| Crystal | Symmetry | Case | lab value | Method | Remark | Result |
|---|---|---|---|---|---|---|
| MnNiSn | F-43m | - | - | DFT (PBEsol) | without LO-TO splitting | highest optical phonon frequency at Γ 245 cm⁻¹ |
| SnPtGe | F-43m | - | - | DFT (r2SCAN) | - | unit cell dimension a 6.268 Å |
| Pt2AuTe3 | P-3m1 | (0001) surface, 5.1 Å film | - | hybrid DFT (HSE06) | - | E$_{vac}$ − E$_{VBM}$ 5.2 eV |
| CrMn2C | Cmcm | neutral Mn vacancy, 24-atom cell | - | hybrid DFT (HSE06) | - | DOS near E$_F$ (about ±0.4 eV) 0.553 states/eV per atom |
| Ta$_5$Mo$_4$Ni | P4/mmm | (1 0 1) slab, 9.4 Å film | - | DFT (PBEsol) | - | surface energy γ 3.4 J/m2 |
| ZrCu2Zn | Fm-3m | (110) surface, 4.3 Å film | - | hybrid DFT (HSE06) | doubtful: it includes the strain energy of another functional's geometry | surface energy γ 1.5 J/m2 |
| Mn2ZrGe2 | I4/mmm | (100) surface, 7.5 Å film | - | hybrid DFT (HSE06) | - | DOS near E$_F$ (about ±0.2 eV) 0.345 states/eV per atom; spin polarization ratio near the Fermi energy -10.15 %; maximum site-projected spin moment 4.331 μ_B |
| SnGe3Si6 | Imm2 | neutral Si vacancy (site 6 of 6), 30-atom cell, from the pure elements | - | DFT (r2SCAN) | doubtful: a label or description may not fit the structure that was computed | E$_{form}$ 1.3 eV |
| orthorhombic CoSe$_2$ | Pnnm | (0 1 0) slab, 14.3 Å film | - | BEEF-vdW | - | surface energy γ 0.4 J/m2 |
| RbNa2SbO4 | I-42m | (100) surface, 5.9 Å film | - | hybrid DFT (HSE06) | - | ⟨d$_{NN}$⟩ 2.072 Å; film thickness t from the outermost nuclear positions 4.810 Å; shortest interatomic distance 1.857 Å |
| Li2BaAs2 | I4/mmm | Mg substituting for Li, 1 in 18 | - | DFT (PBEsol) | doubtful | total magnetization of the cell 1 μ_B |
| Pd$_2$TlSe$_3$ | P-3m1 | iridium-for-palladium substitution (6-fold site), 1 in 12 | - | hybrid DFT (HSE06) | doubtful: it includes the strain energy of another functional's geometry | energy of substitution 0.4 eV |
| Cd$_6$S$_5$Se | Pmmm | neutral cadmium interstitial, 24-atom cell | - | TASK | - | computed maximum gap around the Fermi energy 0.846 eV; computed energy gap between occupied and unoccupied states 0.000 eV |
| BaV$_2$F$_{12}$ | P1 | sheet, 1 layer | - | HISS | - | computed smallest valence-to-conduction band gap at the same k-point 5.830 eV |
| ScSeS | P21 | (100) surface, 14.7 Å film | - | OFR2 | doubtful: the cells may differ in a second way, such as a distortion that only some of them made, so their differences needn't come from the stated change | E$_{vac}$ − E$_{CBM}$ 3.8 eV |
| Ag$_2$GeS$_3$ | P2$_1$/c | - | Ag2GeS3 (Cmc21): volume 22.06 Å³/atom (diffraction) | DFT (r2SCAN) | - | atomic volume 23 Å3/atom |